formula  symmetry  method  mean atomic volume [Å^3/atom]  experiment
WC  Fm-3m  r2SCAN  10  WC (P-6m2): volume = 10.32 Å³/atom (diffraction)
CuRb$_{2}$As  Cmcm  HSEsol  30  -